TiCoMoAl (F-43m) was studied in GGA-PBEsol, where its net moment equals 0.65 μB per atom.
Within DFT-LDA, manganese(III) sulfide (R-3c) (remark: not the ground state) is found to have a net moment of 0.80 μB per atom.
V3Mn3Pb2 (Pm) was studied in GGA-PBE (remark: doubtful), where its net moment equals 0.52 μB per atom.
Within GGA-PBE, Ru3IrCo3 (P3m1) (-3% uniaxial strain parallel to [0001]) is found to have a net moment of 0.61 μB per atom.
Within GGA-PBEsol, Mn6SnGeC2 (P4/mmm) (-3% biaxial strain parallel to (001)) is found to have a net moment of 0.56 μB per atom. In experiments on unstrained MnSn0.166667Ge0.166667C0.333333 (alloy, Pm-3m), the saturation moment per atom is 0.144 μB (1.8 K, isothermal magnetization M(H)).
Within PBE+U, SrNiAlO4 (C2) is found to have a net moment of 0.00 μB per atom.
NaSmS2 (R-3m) was studied in DFT-LDA, where its net moment equals 1.25 μB per atom.
CsCl-type CoTi was studied in GGA-PBEsol, where its net moment equals 0.34 μB per atom.
triiron aluminide (Fm-3m) was studied in GGA-PBEsol, where its net moment equals 1.49 μB per atom. Measurements on it find a saturation moment per atom of 1.3 μB.
ZrMoMn2Ru4 (R-3m) was studied in DFT-LDA, where its net moment equals 0.98 μB per atom.
FeZrVO6 (C2/m) was studied in PBE+U, where its net moment equals 0.00 μB per atom.
Within DFT-LDA, rutile VO2 (P42/mnm) (-3.6% uniaxial strain along [001], other dimensions held) is found to have a net moment of 0.00 μB per atom.